Computed values

crystal; symmetry; case; functional; remark; result; experimental value
In₄ZnN₄S; R3m; -; PET-OMat-S (machine-learned potential); -; mean atomic volume 16.8 Å^3/atom; -
Sc2S; P-3m1; -; r2SCAN; -; lowest q = 0 optical phonon frequency ν_opt (minus sign if imaginary) 177.8 cm-1; -
ordered Mg₀.₄Cd₀.₆S; R3m; at 1 GPa; r2SCAN; -; "lowest q = 0 optical phonon frequency ν_opt (minus sign if imaginary) 30.64 cm-1; average high-frequency dielectric constant 4.707; polarization-averaged long-wavelength refractive index 2.170; birefringence n∥ − n⊥ relative to the optic axis -0.012"; -
Sn₃Pb₃S₄Se₂; P3m1; -; HSE06; doubtful: it includes the strain energy of another functional's geometry; ΔHf -0.45 eV per atom; -
purple gold (Al₂Au); -; -1.5% biaxial strain in the (111) plane; PBEsol; -; mean atomic volume 17.8 Å^3/atom; unstrained Al2Au (Fm-3m): volume 18.00 Å³/atom (diffraction)
stannite SnCdCu₂S₄; I4̄2m; -1.2% uniaxial strain along [001]; PBEsol; -; lowest q = 0 optical phonon frequency ν_opt (minus sign if imaginary) 58.52 cm-1; -
ordered BaSe₀.₅Te₀.₅; P4/mmm; -; r2SCAN50; -; calculated lowest direct band-gap energy E_dir 4.712 eV; -
PdHfGe; F4̄3m; -; MS2; -; hole effective mass mh* harmonically averaged over directions 0.453 mₑ; -
Cu2CaSiS3Se; Cm; -; r2SCAN; -; electron effective mass 0.38 mₑ; -
AlCsSe₂; Ama2; -; r2SCAN; -; electron effective mass 0.33 mₑ; -
stannite InZn₂CuS₄; I4̄2m; -; r2SCAN; -; calculated lowest direct band-gap energy E_dir 1.194 eV; -
MoHfGe; Pnma; -1% biaxial strain in the (010) plane; HSE06; -; calculated energy gap 0.00 eV; -